{"compound": "D022 Al3V", "system": "+1.2% biaxial strain in the (001) plane", "method": "LDA", "volume [Å³/atom]": 14.3}
{"compound": "CdZn2S3", "space_group": "I-4m2", "system": "-2% biaxial strain in the (001) plane", "method": "PBE+D3(BJ)", "volume [Å³/atom]": 21.0}
{"compound": "tetragonal O6Pb2SnZr", "space_group": "P4mm", "method": "PET-MAD-S 1.6 (machine-learned potential)", "volume [Å³/atom]": 14.2}
{"compound": "monoclinic NiPd4Pt3Si8", "space_group": "Pm", "system": "at 12 GPa", "method": "PET-OMAD-S (machine-learned potential)", "volume [Å³/atom]": 13.5}
{"compound": "trigonal Cd2F6Hg", "space_group": "P-3m1", "system": "+3% biaxial strain in the (0001) plane", "method": "PBEsol", "volume [Å³/atom]": 13.6}
{"compound": "S", "space_group": "P3221", "observed": "S (Fddd): volume = 26.15 Å³/atom (293 K, diffraction)", "method": "SevenNet-0 (machine-learned potential)", "remark": "doubtful: it relaxed to a cell whose proportions differ from the given one's by over 8%", "volume [Å³/atom]": 32.0}
{"compound": "tetragonal O8SiSnZn4", "space_group": "I-4", "method": "rigid-ion Morse (force field)", "volume [Å³/atom]": 12.4}
{"compound": "cubic PtSiTi", "space_group": "F-43m", "method": "r²SCAN", "volume [Å³/atom]": 16.9}
{"compound": "h-BN", "system": "at 1.5 GPa", "observed": "BN (P63/mmc) at ambient pressure: volume = 9.04 Å³/atom (diffraction)", "method": "GFN1-xTB (tight binding)", "volume [Å³/atom]": 8.5}
{"compound": "Ti7NbC4", "space_group": "R3m", "system": "-1.2% biaxial strain in the (10-10) plane", "method": "PET-MAD-S 1.6 (machine-learned potential)", "volume [Å³/atom]": 13.2}
{"compound": "MnPbSTe", "space_group": "R3m", "method": "PBEsol", "remark": "not the ground state", "volume [Å³/atom]": 32.2}
{"compound": "cubic ordered Ba0.25Ca0.75", "space_group": "Fm-3m", "method": "PBEsol", "volume [Å³/atom]": 44.1}
{"compound": "ThCr2Si2-type Pd2Sb2Sr", "method": "PET-OMAD-S (machine-learned potential)", "volume [Å³/atom]": 23.2}
{"compound": "SnH4", "space_group": "Cmcm", "method": "PBEsol", "volume [Å³/atom]": 10.2}
{"compound": "trigonal AlP2Y", "space_group": "P3m1", "method": "PBE", "volume [Å³/atom]": 25.9}
{"compound": "monoclinic C4Hf2MoTi", "space_group": "C2/m", "system": "-1.5% uniaxial strain along [010]", "method": "r²SCAN", "volume [Å³/atom]": 11.2}
{"compound": "rhombohedral BiSbSe2Te", "space_group": "R3m", "system": "-1.2% biaxial strain in the (0001) plane", "method": "PBE+D3(BJ)", "volume [Å³/atom]": 28.6}
{"compound": "LiZn", "space_group": "R-3m", "system": "at 3 GPa", "observed": "LiZn (Fd-3m) at ambient pressure: volume = 15.14 Å³/atom (diffraction)", "method": "AM05", "volume [Å³/atom]": 13.1}
{"compound": "trigonal MoNbS8W2", "space_group": "P3m1", "system": "at 4 GPa", "method": "GFN1-xTB (tight binding)", "volume [Å³/atom]": 16.0}
{"compound": "tetragonal F6Li2Pt", "space_group": "P4_2/mnm", "observed": "volume = 10.93 Å³/atom (150 K, diffraction)", "method": "PBE", "volume [Å³/atom]": 11.6}
{"compound": "hexagonal Ga3LaPd2", "space_group": "P6/mmm", "system": "+2.4% biaxial strain in the (10-10) plane", "observed": "unstrained Ga3LaPd2 (P6/mmm): volume = 18.29 Å³/atom (diffraction)", "method": "PBE", "volume [Å³/atom]": 19.5}
{"compound": "orthorhombic C2HfN2Ti3", "space_group": "Pmm2", "method": "PET-OMAD-S (machine-learned potential)", "volume [Å³/atom]": 10.2}
{"compound": "rhombohedral Cd3S3SeZn", "space_group": "R3m", "method": "PBEsol+D3", "volume [Å³/atom]": 23.2}
{"compound": "hcp Al", "observed": "Al (Fm-3m): volume = 16.60 Å³/atom (diffraction)", "method": "rSCAN", "volume [Å³/atom]": 16.1}